Simulation summary

[GGA-PBE] MgZn3O4 in P3m1, no. 156, under biaxial strain of +1.2% in the (0001) plane: lattice constant a = 3.332 Å, lattice constant c = 10.40 Å, density = 4.725 g/cm³, mean distance to the nearest neighbour = 2.009 Å, shortest distance from Mg to its first shell of neighbours = 1.998 Å, longest distance from Mg to its first shell of neighbours = 2.005 Å
[GGA-PBEsol] SnSi7 in Pm, no. 6, under biaxial strain of +1% in the (001) plane: lattice constant a = 6.547 Å, lattice constant b = 3.955 Å, lattice constant c = 6.765 Å, density = 2.989 g/cm³, mean distance to the nearest neighbour = 2.384 Å, shortest distance from Si to its first shell of neighbours = 2.318 Å
[DFT-LDA] Cs2Nb2I3Br3 in Amm2, +1% biaxial strain in the (001) plane: lattice constant a = 5.808 Å, lattice constant b = 8.067 Å, lattice constant c = 13.95 Å, density = 5.449 g/cm³, mean distance to the nearest neighbour = 2.874 Å, shortest distance from Br to its first shell of neighbours = 2.669 Å
[GGA-PBE] GeSi2O6 in C2, no. 5: lattice constant a = 8.803 Å, lattice constant b = 5.001 Å, lattice constant c = 5.587 Å, density = 3.036 g/cm³, mean distance to the nearest neighbour = 1.656 Å, β of the conventional cell = 90.67 °
[GGA-PBEsol] Ta4OsFe2Ir in R-3m, no. 166, under uniaxial strain of -3.6% in the [0001] direction: lattice constant a = 4.461 Å, lattice constant c = 20.79 Å, density = 16.93 g/cm³, mean distance to the nearest neighbour = 2.588 Å, shortest distance from Os to its first shell of neighbours = 2.601 Å, longest distance from Os to its first shell of neighbours = 2.707 Å
[GGA-PBE] Cs2MnS2 in Ibam, no. 72, under uniaxial strain of -2% in the [001] direction: lattice constant a = 7.531 Å, lattice constant b = 14.01 Å, lattice constant c = 6.395 Å, density = 3.788 g/cm³, mean distance to the nearest neighbour = 2.869 Å, shortest distance from S to its first shell of neighbours = 2.445 Å [observed: Cs2MnS2 (Ibam): a = 7.589, b = 13.781, c = 6.414 Å (diffraction, on the paper's own axes)]
[GGA-PBEsol] Mg4SnGeSi2N8 in P1, no. 1: lattice constant a = 5.157 Å, lattice constant b = 5.473 Å, lattice constant c = 6.637 Å, density = 4.049 g/cm³, mean distance to the nearest neighbour = 1.869 Å, shortest distance from N to its first shell of neighbours = 1.737 Å
[GGA-PBEsol] SnPbGe2 in P-4m2, no. 115, under uniaxial strain of -1% in the [001] direction: lattice constant a = 4.404 Å, lattice constant c = 6.148 Å, density = 6.561 g/cm³, mean distance to the nearest neighbour = 2.673 Å, shortest distance from Ge to its first shell of neighbours = 2.660 Å, longest distance from Ge to its first shell of neighbours = 2.711 Å
[GGA-PBE] RhAg2Cu2Al5 in Cm, no. 8: lattice constant a = 12.70 Å, lattice constant b = 4.185 Å, lattice constant c = 7.052 Å, density = 6.111 g/cm³, mean distance to the nearest neighbour = 2.543 Å, β of the conventional cell = 122.7 °
[GGA-PBE] CuInO2 (copper indium oxide) in P4mm, no. 99: lattice constant a = 4.012 Å, density = 6.536 g/cm³, mean distance to the nearest neighbour = 2.077 Å
[r2SCAN+D3(BJ)] Zn3In2S6 in P3m1, no. 156, under uniaxial strain of +1.5% in the [1-100] direction: lattice constant a = 3.895 Å, lattice constant c = 18.05 Å, density = 4.373 g/cm³, mean distance to the nearest neighbour = 2.368 Å, shortest distance from In to its first shell of neighbours = 2.441 Å, longest distance from In to its first shell of neighbours = 2.689 Å [observed: unstrained Zn3In2S6 (P3m1): a = 3.87, c = 18.9 Å (X-ray diffraction); unstrained Zn3In2S6 (hexagonal): density 4.23 g/cm³]
[GGA-PBEsol] Mn3Fe3Sn2 in P-6m2, no. 187, under biaxial strain of +1% in the (0001) plane: lattice constant a = 5.446 Å, lattice constant c = 4.162 Å, density = 8.852 g/cm³, mean distance to the nearest neighbour = 2.503 Å, shortest distance from Mn to its first shell of neighbours = 2.437 Å, longest distance from Mn to its first shell of neighbours = 3.009 Å
[GGA-PBE] AgCu7O4 in R-3m, no. 166: lattice constant a = 6.116 Å, lattice constant c = 15.38 Å, density = 6.165 g/cm³, mean distance to the nearest neighbour = 1.880 Å
[GGA-PBEsol] SnBiSbS4 in I-4m2, no. 119: lattice constant a = 5.580 Å, lattice constant c = 11.14 Å, density = 5.531 g/cm³, mean distance to the nearest neighbour = 2.754 Å
[GGA-PBE] AgCdInSb2 in Cmc21, no. 36, under biaxial strain of +2% in the (001) plane: lattice constant a = 4.390 Å, lattice constant b = 17.60 Å, lattice constant c = 6.931 Å, density = 7.178 g/cm³, mean distance to the nearest neighbour = 2.956 Å, shortest distance from In to its first shell of neighbours = 3.000 Å
[GGA-PBEsol] NbMoCo4 in F-43m, no. 216: lattice constant a = 6.581 Å, density = 9.894 g/cm³, mean distance to the nearest neighbour = 2.458 Å
[rev-vdW-DF2] Ge2InSbTe5 in P3m1, no. 156: lattice constant a = 4.243 Å, lattice constant c = 17.23 Å, density = 6.307 g/cm³, mean distance to the nearest neighbour = 2.933 Å, shortest distance from In to its first shell of neighbours = 2.932 Å, longest distance from In to its first shell of neighbours = 3.132 Å [observed: Ge2InSbTe5 (trigonal, P-3m1): density 6.4356 g/cm³ (X-ray density from lattice parameters)]
[PBE+D3(BJ)] InGaSSe in P-6m2, no. 187, under 4 GPa pressure: lattice constant a = 3.714 Å, lattice constant c = 15.41 Å, density = 5.329 g/cm³, mean distance to the nearest neighbour = 2.476 Å, shortest distance from Ga to its first shell of neighbours = 2.374 Å, longest distance from Ga to its first shell of neighbours = 2.419 Å
[PBE+U] KNaFe2F7 in Imm2, no. 44: lattice constant a = 7.425 Å, lattice constant b = 11.00 Å, lattice constant c = 7.725 Å
[GGA-PBEsol] CoZrN2Cl in F222, no. 22, under biaxial strain of +1.2% in the (001) plane: lattice constant a = 5.100 Å, lattice constant b = 5.309 Å, lattice constant c = 10.94 Å, density = 4.789 g/cm³, mean distance to the nearest neighbour = 1.991 Å, shortest distance from Co to its first shell of neighbours = 1.776 Å
[GGA-PBEsol] Cd2SeTe in P-4m2, -2.4% biaxial strain in the (001) plane: lattice constant a = 4.351 Å, lattice constant c = 6.477 Å, density = 5.841 g/cm³, mean distance to the nearest neighbour = 2.681 Å, shortest distance from Se to its first shell of neighbours = 2.649 Å, longest distance from Se to its first shell of neighbours = 2.649 Å
[r2SCAN+D3(BJ)] SnF4 in I4/mmm, at 2 GPa: lattice constant a = 4.050 Å, density = 5.261 g/cm³, mean distance to the nearest neighbour = 1.949 Å, mean distance from the Sn site to its 6 nearest neighbours = 1.983 Å [observed: SnF4 (I4/mmm) at ambient pressure: density 4.975 g/cm³; SnF4 (SnF4 type, I4/mmm) at ambient pressure: a = 4.048, c = 7.93 Å]
[r2SCAN meta-GGA] NiGe2 (nickel digermanide) in Cmce, no. 64, under biaxial strain of +2% in the (001) plane: lattice constant a = 11.05 Å, lattice constant b = 5.850 Å, lattice constant c = 5.654 Å, density = 7.413 g/cm³, mean distance to the nearest neighbour = 2.496 Å, shortest distance from Ge to its first shell of neighbours = 2.493 Å [observed: NiGe2 (Cmce): a = 10.83, b = 5.763, c = 5.762 Å (on the paper's own axes)]
[r2SCAN meta-GGA] Ni2PdIn3 in Cmmm, no. 65, under biaxial strain of +2% in the (001) plane: lattice constant a = 5.521 Å, lattice constant b = 9.402 Å, lattice constant c = 4.324 Å, density = 8.408 g/cm³, mean distance to the nearest neighbour = 2.671 Å, shortest distance from Pd to its first shell of neighbours = 2.726 Å